[r²SCAN] CrFeP2 in Pmc2_1, #26: ΔE_f = -0.47 eV per atom
[vdW-DF-cx] O4Sn2Th in I4/mmm, #139: ΔE_f = -2.45 eV per atom
[PBEsol] AlF6Sc in R-3, #148: ΔE_f = -3.77 eV per atom
[r2SCAN+rVV10] NiAs-type PbPt: ΔE_f = -0.28 eV per atom; vs lab value: formation enthalpy = -69 kJ/mol (give or take 0.034, by direct synthesis calorimetry)
[HSE06] GaLaO4Sr in I4mm, #107: ΔE_f = -2.81 eV per atom
[r²SCAN] CuF6Sb in R-3, #148: ΔE_f = -2.18 eV per atom
[r²SCAN] rhombohedral O8P2Pb3: ΔE_f = -2.05 eV per atom; vs lab value: O8P2Pb3 (C2/c): formation enthalpy = -620.3 kcal/mol, or -2.069 eV/atom (single crystal, 298 K)
[PBEsol] GeLaRh in Pnma, #62: ΔE_f = -0.92 eV per atom
[r²SCAN] BaIr2B2H in P4/mmm: ΔE_f = -0.56 eV per atom
[r2SCAN+rVV10] Rb2LiYCl6 in I4/m: ΔE_f = -2.48 eV per atom
[r2SCAN+U] Cr2CuO7 in C2/c, #15: ΔE_f = -1.43 eV per atom
[r²SCAN] HLiPd in P4/mmm, #123: ΔE_f = -0.42 eV per atom
[HSE06+D3] CsIO6Sb4 in P6/mmm, #191: ΔE_f = -1.34 eV per atom
[r²SCAN] Er2Pt in Pnma, #62: ΔE_f = -1.09 eV per atom
[r²SCAN] PdPt4Si in I4/mcm, #140: ΔE_f = -0.35 eV per atom
[r2SCAN+rVV10] BaSSe in C2/m, #12: ΔE_f = -1.63 eV per atom
[r²SCAN] SiUZr in P4/nmm, #129: ΔE_f = -0.64 eV per atom
[r2SCAN+rVV10] PbSnF8 in Cmmm: ΔE_f = -2.38 eV per atom
[HSE06+D3] Al2TeSe2 in Cc: ΔE_f = -0.78 eV per atom
[r2SCAN+rVV10] C6Sr2Th in I4/mmm, #139: ΔE_f = -0.15 eV per atom
[r²SCAN] Mg3Cu4In2 in R-3m: ΔE_f = -0.08 eV per atom
[r²SCAN] In2PPt8 in P4/mmm, #123: ΔE_f = -0.48 eV per atom
[r²SCAN] CaNi2Zn3 in P6/mmm: ΔE_f = -0.29 eV per atom
[HSE06+D3] BiWO4Cl in P4/nmm: ΔE_f = -1.68 eV per atom
[r2SCAN+rVV10] As2Fe2NiTe4 in P2_1/c, #14, spin-unpolarized: ΔE_f = -0.12 eV per atom
[r²SCAN] CuNdSi in P6_3/mmc, #194: ΔE_f = -0.68 eV per atom
[r2SCAN+rVV10] hexagonal Ge8Sb2Te11: ΔE_f = -0.05 eV per atom
[r²SCAN] CsSe3YZn in Cmcm, #63: ΔE_f = -1.67 eV per atom
[r²SCAN] BaCeN2 in P4/nmm, #129: ΔE_f = -1.25 eV per atom
[r2SCAN+U] Ba3F14Ni2 in C2/m, #12: ΔE_f = -2.92 eV per atom
[r²SCAN] AcN2Th in R-3m, #166: ΔE_f = -1.57 eV per atom
[r²SCAN] alpha-WB in I41/amd: ΔE_f = -0.37 eV per atom; vs lab value: formation enthalpy = -63 kJ/mol, or -0.326 eV/atom (α, tetragonal Bg α-MoB-type, 298 K)